DFT results

cubic O3SrTi (Pm-3m, no. 221) by G0W0 with the Bethe-Salpeter equation (from r2SCAN) => energy of the lowest direct exciton by G0W0 and the Bethe-Salpeter equation 3.85 eV, theoretical binding energy of the exciton that the optical gap counts 0.23 eV
N3Zr4 (C2/m, no. 12), Al interstitial by r²SCAN => binding energy of one added Al atom -3.80 eV, voltage for one added Al atom -1.27 V, volume that one added Al atom takes up 17.5 Å³, change of the cell's net moment with one Al atom added 0.00 μB
LiNdS2 (P21/c, no. 14) by HSE (remark: 4f levels left out) => theoretical band gap 2.46 eV
AgHg4Se5(11-20) surface (R3m, no. 160), slab: large by r²SCAN => adsorption energy of H by r2SCAN -0.683 eV
LaPd2Si2 (I4/mmm, no. 139) by r²SCAN => volume 18.3 Å³/atom
Hf8N5 (P-4m2) by r²SCAN => density 13.42 g/cm³, energy above competing phases 76 meV/atom, cohesive energy 7.23 eV/atom, states at Fermi level 0.43 per eV per atom
ErB2C2 (P4/mbm) by r²SCAN => volume 9.9 Å³/atom; vs observed: volume 9.97 Å³/atom (diffraction)
NO2Zr5 (C2/c, no. 15) by r²SCAN => formation energy -1.94 eV/atom
WMo3 (Fm-3m), interstitial Cr by r²SCAN (remark: sensitive to the k-mesh) => binding energy of one added Cr atom -6.76 eV
ZrNb2N (P4/nmm) by r²SCAN => shear modulus 68 GPa, Young's modulus 182 GPa
Lu3Ag4Sn4 (Immm), (121) surface by BEEF-vdW, on RPBE's structures => adsorption energy of O by BEEF-vdW -1.74 eV, adsorption energy of OOH by BEEF-vdW 1.80 eV, adsorption energy of O less that of OOH by BEEF-vdW -3.54 eV
CuS4Ta2 (Pmn21, no. 31) by optB86b-vdW => density 7.34 g/cm³, energy above competing phases -4 meV/atom, states at Fermi level 0.31 per eV per atom